AlB2-type Al2Th
functional: DFT (r2SCAN)
volume per atom: 23.4 Å³ per atom
measured: volume 23.13 Å³/atom (diffraction)

BaZnS2 (C2/c)
functional: r2SCAN+rVV10
calculated band gap E_g: 2.75 eV